DFT results

## monoclinic GeSiN$_{2}$O in P2$_{1}$, biaxially strained by +0.75% in the (100) plane
revPBE+D3(BJ)-ATM results
cell volume per atom: 12.9 Å^3/atom

## orthorhombic SbCoO$_{2}$S in Pmm2
rev-vdW-DF2 results
remark: not the ground state
cell volume per atom: 14.5 Å^3/atom

## tetragonal NaSmS$_{2}$ in P4/mmm
PBE results
cell volume per atom: 23.4 Å^3/atom

## orthorhombic ordered NiGe$_{0.5}$Si$_{0.5}$ in Pmc2$_{1}$
PBE results
cell volume per atom: 13.0 Å^3/atom

## trigonal SnSi$_{5}$C$_{6}$ in P3m1, biaxially strained by -1.2% in the (10-10) plane
GFN1-xTB (tight binding) results
cell volume per atom: 11.4 Å^3/atom

## rhombohedral ordered InP$_{0.8}$Sb$_{0.2}$ in R3m, biaxially strained by +2% in the (11-20) plane
GFN1-xTB (tight binding) results
cell volume per atom: 28.4 Å^3/atom

## rhombohedral scandium aluminate in R-3c
rigid-ion Morse (force field) results
cell volume per atom: 9.8 Å^3/atom
expt.: ScAlO3 (Pnma): volume 9.30 Å³/atom (293 K, diffraction)

## orthorhombic germanium difluoride in Pnma, biaxially strained by +0.75% in the (001) plane
PBE+D3(BJ) results
cell volume per atom: 16.6 Å^3/atom
expt.: unstrained GeF2 (P212121): volume 16.73 Å³/atom (diffraction)

## orthorhombic ScPb$_{2}$TaO$_{6}$ in Pmm2, biaxially strained by +0.5% in the (001) plane
PBEsol results
cell volume per atom: 13.6 Å^3/atom

## Ga3B3N5As in P3m1, +0.75% biaxial strain in the (0001) plane
rev-vdW-DF2 results
cell volume per atom: 10.3 Å^3/atom

## hexagonal Al$_{2}$Nb in P6/mmm
PBEsol results
cell volume per atom: 16.0 Å^3/atom

## hexagonal LaH$_{2}$F in P6/mmm, +1% axial strain in the [11-20] direction
MS2 results
cell volume per atom: 17.6 Å^3/atom

## Ti4CoNiCu2 in P4mm, +1.2% biaxial strain in the (110) plane
EAM (force field) results
cell volume per atom: 14.8 Å^3/atom

## trigonal TiSn$_{3}$S$_{3}$Se$_{5}$ in P3m1, biaxially strained by +1% in the (0001) plane
PBE+D3(BJ) results
cell volume per atom: 23.6 Å^3/atom

## monoclinic ordered Si$_{0.5}$Ge$_{0.5}$ in Cm
SCAN results
cell volume per atom: 21.3 Å^3/atom

## monoclinic ordered Mg$_{0.75}$Zn$_{0.25}$O in P2$_{1}$/m
PBE results
cell volume per atom: 9.7 Å^3/atom

## tetragonal Fe$_{2}$Co$_{3}$Ga in P4/mmm, biaxially strained by -3% in the (100) plane
PET-OMat-S (machine-learned potential) results
cell volume per atom: 11.5 Å^3/atom

## PdPt2Co3O6 in C2/m, -2.4% biaxial strain in the (001) plane
PBEsol results
cell volume per atom: 9.7 Å^3/atom

## rhombohedral ordered In$_{0.5}$Al$_{0.5}$P$_{0.5}$Sb$_{0.5}$ in R3m
LDA results
cell volume per atom: 26.4 Å^3/atom

## CuAlCl4 in P2/m, -1.2% uniaxial strain along [100]
PET-OMat-S+D3(BJ) (machine-learned potential) results
cell volume per atom: 20.3 Å^3/atom
expt.: unstrained CuAlCl4 (Pna21): volume 25.06 Å³/atom (293 K, diffraction)

## trigonal TaW$_{2}$MoS$_{8}$ in P3m1
r2SCAN+D3(BJ) results
cell volume per atom: 18.3 Å^3/atom

## monoclinic CsCrP$_{2}$Se$_{7}$ in C2
MACE-MPA-0 (machine-learned potential) results
cell volume per atom: 31.3 Å^3/atom

## rhombohedral magnesium silicon nitride in R3m
PBEsol results
cell volume per atom: 10.9 Å^3/atom

## vacancy-ordered double perovskite cesium tellurium chloride, -1% axial strain in the [110] direction
PBEsol results
cell volume per atom: 31.4 Å^3/atom
expt.: unstrained Cs2TeCl6 (Fm-3m): volume 31.65 Å³/atom (diffraction)